{"formula": "Al4NP2Sb", "sg": "P-4m2", "case": "-0.8% biaxial strain in the (110) plane", "xc": "r²SCAN+SOC", "volume [Å³ per atom]": 18.9}
{"formula": "CaHgAs", "sg": "P-1", "xc": "DFT (r2SCAN)", "volume [Å³ per atom]": 25.7}
{"formula": "TiZr₂N", "sg": "Immm", "xc": "DFT (r2SCAN)", "volume [Å³ per atom]": 16.9}
{"formula": "PdGaO2", "sg": "R-3m", "xc": "MACE-MPA-0 (machine-learned potential)", "volume [Å³ per atom]": 12.0}
{"formula": "BaSi₂", "sg": "P6/mmm", "case": "(11-20) plane strained biaxially by -3%", "experiment": "unstrained BaSi2 (P6/mmm): volume = 26.87 Å³/atom (diffraction)", "xc": "hybrid DFT (HSE06)", "volume [Å³ per atom]": 24.0}
{"formula": "MgTaCu₂", "sg": "Fm-3m", "xc": "DFT (PBEsol)", "volume [Å³ per atom]": 14.5}
{"formula": "C₅N₄", "sg": "R3c", "case": "external pressure of 1.5 GPa", "xc": "MACE-MPA-0+D3(BJ) (machine-learned potential)", "volume [Å³ per atom]": 13.3}
{"formula": "Ni₃In₂Ge", "sg": "P6/mmm", "xc": "HISS", "volume [Å³ per atom]": 15.7}
{"formula": "Ti₂PdTe₃Se₃", "sg": "R3", "xc": "rVV10", "volume [Å³ per atom]": 25.5}
{"formula": "KIF₂", "sg": "P6₃/mmc", "case": "(10-10) plane strained biaxially by -3%", "xc": "DFT (PBEsol)", "volume [Å³ per atom]": 24.8}
{"formula": "Pd₃Zn", "sg": "R-3m", "xc": "DFT (r2SCAN)", "volume [Å³ per atom]": 14.5}
{"formula": "AlB₂", "sg": "P6/mmm", "case": "uniaxial strain ∥ [0001]: +1%", "xc": "HISS", "volume [Å³ per atom]": 8.4}